DFT results

formula, symmetry, case, functional, remark, computed band gap [eV], observed
mercury indium selenide, #82, -, HSE06 hybrid DFT, -, 1.4, band gap 1.58 eV (experimental column of Table 2)
half-Heusler PtTiGe, -, -, RS-DDH, -, 1.3, -
Ba2OsBiO6, R-3, +0.75% uniaxial strain along [1-100], r2SCAN meta-GGA, not the ground state, 1.0, -
CdZnS2, Pmn21, -, DFT (PBEsol), -, 1.4, -